DFT results

## AgFeS2 (silver iron disulfide) (I-42d)
r²SCAN results
theoretical least direct gap: 1.13 eV

## NiCrS2Cl (Pnma)
r²SCAN results
volume: 17.4 Å³/atom

## TeBr2 (P21/c)
rev-vdW-DF2 results
formation energy: -0.22 eV/atom

## TlMgCl3 (thallium magnesium trichloride) (Pnma)
HSE results
theoretical least direct gap: 4.16 eV

## ZrTaNi (Pnma)
r²SCAN results
net magnetic moment: 0.00 μB/atom

## Eu3SnO (Pm-3m)
r²SCAN results
bulk modulus: 56 GPa

## HgCdAl4O8 (F-43m)
r²SCAN results
volume: 10.7 Å³/atom

## Ba2MnTcO6 (P63/mmc)
r2SCAN+U results
volume: 12.9 Å³/atom

## Bi2IBr (C2/m)
HSE results
theoretical least direct gap: 0.97 eV
measured: BiBr0.5I0.5 (alloy, C2/m): band gap 0.1 eV (77 K, laser ARPES on cleaved)

## PbEuS2 (P4/mmm)
r2SCAN+rVV10 results
remark: the magnetic order is undecided
largest atomic moment: 6.80 μB
magnetisation: 0.00 T
size of the spin polarisation at Fermi level: 0.0 %
lead of parallel spins over the best other order: -4 meV per magnetic atom

## Li5MnN4 (I-42m)
r²SCAN results
density: 2.60 g/cm³
energy above competing phases: 204 meV/atom
cohesive energy: 3.43 eV/atom

## K2Mn4As3F (I-4m2), transition: Curie
r2SCAN linear response results
Curie-Weiss temperature by linear response: -2550 K

## Tm3Lu3AuBi2 (P-62m), compare: mixture
BEEF-vdW against the same mixture results
energy in BEEF-vdW above the mixture of its competing phases: 24 meV per atom

## SrCa3MnO5 (Cm)
r2SCAN+U results
density: 4.10 g/cm³
energy above competing phases: 45 meV/atom

## AgNiF4 (P2/m)
r2SCAN+U results
density: 5.10 g/cm³
energy above competing phases: 68 meV/atom
states at Fermi level: 0.17 per eV per atom

## Ni2O(OH)3 (Cm)
r2SCAN+rVV10 results
remark: the magnetic order is undecided
largest atomic moment: 1.37 μB
magnetisation: 0.00 T
size of the spin polarisation at Fermi level: 0.0 %
lead of parallel spins over the best other order: -1 meV per magnetic atom

## matlockite-type bismuthyl iodide
an optimally tuned hybrid with spin-orbit coupling results
theoretical band gap: 2.31 eV
measured: band gap 1.89 eV

## MgRu2Si2 (I4/mmm)
r²SCAN results
volume: 15.7 Å³/atom

## Ta8W3Re5S2 (P4mm)
r2SCAN+rVV10 results
density: 16.88 g/cm³
energy above competing phases: 79 meV/atom
states at Fermi level: 0.36 per eV per atom

## Ca(N3)2 (calcium diazide) (P-1)
r²SCAN results
formation energy: -0.14 eV/atom
measured: Ca(N3)2 (Fddd): formation enthalpy 0.06833 eV/atom (thermochemical measurement)

## K2NaNiF6 (I4/mmm)
r²SCAN results
formation energy: -2.70 eV/atom

## Mn2NiAuBi2 (P-4m2)
r²SCAN results
volume: 21.1 Å³/atom

## Dy3InN (Pm-3m)
r²SCAN results
density: 9.30 g/cm³
states at Fermi level: 0.37 per eV per atom

## K2CdSn (Cmcm)
HSE results
theoretical band gap: 0.29 eV

## KCr3O6 (P2/m)
r2SCAN+U results
largest atomic moment: 2.16 μB
magnetisation: 0.64 T
size of the spin polarisation at Fermi level: 100 %
lead of parallel spins over the best other order: 18 meV per magnetic atom

## NiGa3 (Cmcm)
r²SCAN results
density: 7.19 g/cm³
cohesive energy: 3.49 eV/atom
states at Fermi level: 0.33 per eV per atom

## Y4Mg3Co2 (P2/m)
r²SCAN results
volume: 24.3 Å³/atom

## Ti3Fe2Co2Sn (R-3m)
GGA-PBEsol results
volume: 13.0 Å³/atom

## Li2MgMnF6 (Pc)
GGA-PBE results
net magnetic moment: 0.00 μB/atom

## Mn2Ge2P (P-4c2)
GGA-PBE results
volume: 13.3 Å³/atom

## KFeO2 (Ima2)
r2SCAN+U results
density: 3.29 g/cm³

## K2SiP2 (Ibam)
GGA-PBE results
volume: 27.8 Å³/atom